Compound	Space group	Case	observed	Functional	Remark	Result
VSSe	P63mc	on the lattice of MoSSe	-	r²SCAN	-	net magnetization 0.32 μ_B/atom
fluorite-type PtAl2	Fm-3m	-	-	r²SCAN	-	C44 50.40 GPa
YAlO3	Imma	-2.25% uniaxial strain along [100], other dimensions held	-	r²SCAN	-	effective mass of electrons 0.78 m_0
Fe3Co5	Amm2	-	-	SevenNet-l3i5 (machine-learned potential)	-	formation enthalpy -0.07 eV atom⁻¹
Zn6SSe5	C2/m	-	-	PET-OMat-S (machine-learned potential)	without LO-TO splitting	highest-frequency Γ mode without LO–TO splitting 199 cm⁻¹
R-phase BiFeO3	-	-0.75% biaxial strain in the (0001) plane	BiFeO3 (R3c): ordered moment = 3.9 μB (for Fe, give or take 0.2, including the spin that spreads onto neighbouring oxygen, at 5 K, by inelastic neutron scattering, on a single crystal)	GGA-PBEsol	-	maximum local spin moment 3.599 μB; E(ε) − E(0) 1.470 meV atom⁻¹; average in-plane stress (tensile positive) -2.367 GPa
D022 NbAl3	-	+0.75% biaxial strain in the (001) plane	-	GGA-PBEsol	-	lowest zone-center optical phonon frequency (negative if imaginary) 172.7 cm⁻¹
Ga2S2Te	I41md	-	-	PET-OMat-S (machine-learned potential)	-	formation enthalpy -0.57 eV atom⁻¹
PtPd2NiSi4	Pm	-1.6% biaxial strain in the (001) plane	-	GGA-PBE	-	mean density of states in a window of roughly ±0.2 eV centred on EF 0.297 states/eV per atom; E(ε) − E(0) 5.711 meV atom⁻¹; average in-plane stress (tensile positive) -3.954 GPa
B2 RuAl	Pm-3m	-4.5% uniaxial strain along [001]	-	PET-OMAD-S (machine-learned potential)	without LO-TO splitting	highest-frequency Γ mode without LO–TO splitting 330 cm⁻¹
Mn2CuZn	P4/mmm	on the lattice of Mn2AuZn	-	GGA-PBEsol	-	mean density of states in a window of roughly ±0.4 eV centred on EF 0.687 states/eV per atom; maximum local spin moment 3.522 μB
Nb5CN4	R-3m	at 3 GPa	-	r²SCAN	-	atomic volume 10.8 Å³/atom
Ni3S2	R32	+1.2% biaxial strain in the (11-20) plane	unstrained Ni3S2 (R32): volume = 13.50 Å³/atom (diffraction)	LDA	-	atomic volume 12.6 Å³/atom
NbSnS4	-	sheet	-	WC	doubtful	work function 5.61 eV
Cu2GaAlO4	Pc	-	-	r²SCAN	-	effective mass of electrons 0.63 m_0
Cd2MgSe3	P3m1	+4.5% uniaxial strain along [1-100], other dimensions held	-	GGA-PBE	-	effective mass of electrons 0.10 m_0
Ba2TiPbO6	Fm-3m	-	-	r2SCAN0	-	calculated lowest direct bandgap 3.689 eV
Pb2SSe	P4/mmm	+1% uniaxial strain along [001]	-	GGA-PBEsol	without LO-TO splitting	highest-frequency Γ mode without LO–TO splitting 92 cm⁻¹
Ag9InGeBi	P3m1	-	-	PET-OMAD-S (machine-learned potential)	-	atomic volume 18.1 Å³/atom
Co2NiPt	I4/mmm	-	-	GGA-PBEsol	-	mean density of states in a window of roughly ±0.2 eV centred on EF 1.112 states/eV per atom; average Fermi velocity 3.047 10⁵ m/s; degree of spin polarisation around EF -68.29 %; maximum local spin moment 1.732 μB
Mg6Zn2Te7Se	Imm2	-	-	SevenNet-0 (machine-learned potential)	-	atomic volume 26.2 Å³/atom
Ag3CuIn8	C222	-2.4% uniaxial strain along [100]	-	GGA-PBE	-	mean density of states in a window of roughly ±0.4 eV centred on EF 0.401 states/eV per atom; uniaxial stress (+ tensile, − compressive) -0.559 GPa
WMoS4	P-6m2	+0.5% biaxial strain in the (0001) plane	-	MACE-MPA-0+D3(BJ) (machine-learned potential)	-	atomic volume 18.0 Å³/atom
AuLiAl4	Cccm	-	-	GGA-PBE	doubtful: it includes the strain energy of another functional's geometry	formation enthalpy -0.18 eV atom⁻¹